A neutral astatine-site vacancy (V_At) (next to 1 Mg and 2 Sn) in a sheet of MgSnAt₄ (36-atom cell) was studied in DFT-HSE06 (remark: doubtful), where its calculated maximum gap around the Fermi energy equals 0.985 eV.

Sc4InAl2N7 (R-3m) was studied in r2SCAN+D3(BJ), where its calculated maximum gap around the Fermi energy equals 1.123 eV and its calculated occupied-unoccupied gap equals 1.123 eV.

trigonal Hf₃TiS₄Se₄ (No. 164) was studied in M06-2X, where its calculated maximum gap around the Fermi energy equals 3.146 eV and its calculated occupied-unoccupied gap equals 3.146 eV.

orthorhombic perovskite KNbO₃ was studied in r2SCAN+rVV10, where its calculated maximum gap around the Fermi energy equals 2.412 eV and its calculated occupied-unoccupied gap equals 2.412 eV.

A bismuth substitutional on selenium (Bi_Se) in triclinic CoSeBr (No. 2) (1 in 12) was studied in r2SCANh, where its calculated maximum gap around the Fermi energy equals 1.303 eV, its calculated occupied-unoccupied gap equals 1.303 eV, its net spin magnetisation per cell equals 1 μ_B and its maximum local spin moment equals 0.845 μ_B.

Within DFT-PBEsol, a neutral arsenic-site vacancy (V_As) (site 3 of 4) in rhombohedral Ga₂AlAs₃ (gallium aluminum arsenide) (No. 146) (48-atom cell) (remark: doubtful) is found to have a calculated maximum gap around the Fermi energy of 0.742 eV.

Experimentally, NiMoO4 (P2/c) has a band gap of 1.7 eV (polycrystal, 295 K, optical reflectance edge). Experimentally, NiMoO4 (C2/m) has an ordered moment of 1.45 μB (for Ni, 1.5 K, neutron powder diffraction). Within DFT-HSE06, wolframite-type NiMoO₄ (No. 13) (remark: not the ground state) is found to have a calculated maximum gap around the Fermi energy of 2.813 eV, a calculated occupied-unoccupied gap of 2.813 eV and a maximum local spin moment of 1.732 μ_B.

Within DFT-r2SCAN, an indium substitutional on lead (In_Pb) (next to 1 Se and 5 Te) in triclinic Pb₄SeTe₃ (No. 2) (1 in 16) is found to have a calculated maximum gap around the Fermi energy of 0.311 eV and a calculated occupied-unoccupied gap of 0.000 eV.

Cd3ZnSSe3 (Pm) was studied in DFT-HSE06, where its calculated maximum gap around the Fermi energy equals 1.611 eV and its calculated occupied-unoccupied gap equals 1.611 eV.

A neutral manganese-site vacancy (V_Mn) in orthorhombic HMnNiO₃ (No. 36) (24-atom cell) was studied in DFT-HSE06, where its calculated maximum gap around the Fermi energy equals 1.713 eV, its calculated occupied-unoccupied gap equals 1.713 eV, its net spin magnetisation per cell equals 3 μ_B and its maximum local spin moment equals 2.966 μ_B.

Within DFT-HSE06, As substituting for P in IrPTe (Pbca) (1 in 8) is found to have a calculated maximum gap around the Fermi energy of 1.563 eV and a calculated occupied-unoccupied gap of 1.563 eV.

In the lab, undoped Li2O (Fm-3m) shows a band gap of 8.0 eV. Within DFT-HSE06, Re substituting for Li in Li2O (Fm-3m) (2.5% Re) is found to have a calculated maximum gap around the Fermi energy of 1.853 eV, a calculated occupied-unoccupied gap of 1.853 eV, a net spin magnetisation per cell of 2 μ_B and a maximum local spin moment of 0.985 μ_B.

Measurements on ZnTe (P63mc) find a band gap of 2.3 eV (nanostructure, micro-photoluminescence of single nanowires at room temperature). Within DFT-HSE06, a platinum substitutional on zinc (Pt_Zn) in hexagonal ZnTe (No. 186) (1 in 18) (remark: doubtful: a missing or small moment may come from starting with too little spin, or none) is found to have a calculated maximum gap around the Fermi energy of 1.415 eV and a calculated occupied-unoccupied gap of 0.000 eV.

In the lab, undoped ZnSe0.5Te0.5 (alloy, F-43m) shows a band gap of 2.3 eV. Within TASK, an indium substitutional on zinc (In_Zn) (next to 1 Se and 3 Te) in trigonal Zn₂SeTe (No. 156) (1 in 18) is found to have a calculated maximum gap around the Fermi energy of 1.723 eV and a calculated occupied-unoccupied gap of 0.000 eV.

Within DD-RSH-CAM, Sr2MgS3 (P-3m1) is found to have a calculated maximum gap around the Fermi energy of 4.257 eV and a calculated occupied-unoccupied gap of 4.257 eV.

As measured, AgAlO2 (Pna21) has a band gap of 2.95 eV (powder). Within HISS, AgAlO2 (Pna21) is found to have a calculated maximum gap around the Fermi energy of 3.250 eV and a calculated occupied-unoccupied gap of 3.250 eV.

A tin substitutional on lead (Sn_Pb) in cubic Pb₂AlNbO₆ (lead aluminum niobium oxide) (No. 225) (1 in 8) was studied in DFT-HSE06, where its calculated maximum gap around the Fermi energy equals 3.019 eV and its calculated occupied-unoccupied gap equals 3.019 eV.

An arsenic substitutional on antimony (As_Sb) (site 1 of 3) in monoclinic Ga₇P₄Sb₃ (No. 8) (1 in 9) was studied in HISS, where its calculated maximum gap around the Fermi energy equals 0.534 eV and its calculated occupied-unoccupied gap equals 0.534 eV.

tetragonal Zn₄S₂SeTe (No. 115) was studied in DFT-r2SCAN, where its calculated maximum gap around the Fermi energy equals 1.581 eV and its calculated occupied-unoccupied gap equals 1.581 eV.

Ru substituting for Nb in Sr2AlNbO6 (Fm-3m) (1 in 4) was studied in MS-PBEl, where its calculated maximum gap around the Fermi energy equals 1.580 eV and its calculated occupied-unoccupied gap equals 1.300 eV.

Within r2SCANh+SOC, trigonal Sn₄PtSe₁₀ (tin platinum selenide) (No. 164) is found to have a calculated maximum gap around the Fermi energy of 0.585 eV and a calculated occupied-unoccupied gap of 0.585 eV.

Measurements on AgInS2 (I-42d) find a band gap of 1.87 eV (300 K). chalcopyrite AgInS₂ was studied in RS-DDH, where its calculated maximum gap around the Fermi energy equals 1.564 eV and its calculated occupied-unoccupied gap equals 1.564 eV.

A neutral N vacancy in CoCNO2H5Cl2 (C2/c) (48-atom cell) was studied in DFT-HSE06 (remark: doubtful), where its calculated maximum gap around the Fermi energy equals 1.839 eV.

A neutral lithium-site vacancy (V_Li) in orthorhombic Li₂MgI₄ (lithium magnesium iodide) (No. 65) (42-atom cell) was studied in DFT-r2SCAN, where its calculated maximum gap around the Fermi energy equals 3.992 eV and its calculated occupied-unoccupied gap equals 0.000 eV.